Computed values

With GGA-PBEsol, we obtain for rutile SnO2 (P42/mnm) a volume of 12.2 Å3/atom. Measurements on it find a volume of 11.97 Å³/atom (diffraction).